Computed values

compound  symmetry  case  functional  remark  result  experiment
Ba$_{9}$Pd$_{6}$N$_{2}$  R$\bar{3}$  -  DFT (r2SCAN)  -  total magnetic moment per atom 0.0 μ_B/atom  -
Ni2HfRe3O12  Cmmm  -  DFT (r2SCAN)  -  largest atomic magnetic moment 1.55 Bohr magnetons; magnetic polarization J 0.06 T; Fermi-level spin polarization magnitude 100 %; energy by which FM order is favored over the best competing order -102 meV per magnetic atom  -
YIr$_{3}$Si$_{2}$  P6/mmm  -  a learned potential, on a structure that the potential relaxed and DFT didn't  -  V$_{MLIP}$ (MLIP-relaxed geometry, not DFT-relaxed) 15.90 Å^3/atom; formation energy from a machine-learning potential on its own relaxed structure without DFT relaxation -0.929 eV/atom; MLIP energy above competing phases (MLIP-relaxed structure, no DFT relaxation) 70 meV per atom  -
PdRhO4  P2/m  -  DFT (r2SCAN)  -  K$_{0}$ 213 GPa  -
In$_{3}$TaTe$_{4}$  I$\bar{4}$3m  -  DFT (r2SCAN)  -  G-modulus 6 GPa; Young's modulus 17 GPa  -
K2NaCrF6  Fm-3m  -  r2SCAN+U  the magnetic order is undecided  total magnetic moment per atom 0.3 μ_B/atom  -
hexagonal diamond Si  P63/mmc  compare: elements  DFT (PBEsol)  -  V$_{0}$ (PBEsol) 20.03 Å^3/atom; E$_{form}$ at the PBEsol level 0.010 eV/atom  Si (Fd-3m): volume = 20.02 Å³/atom (diffraction)
Pt5AgP  P4/mmm  -  DFT (r2SCAN)  -  G-modulus 57 GPa; Young's modulus 158 GPa  -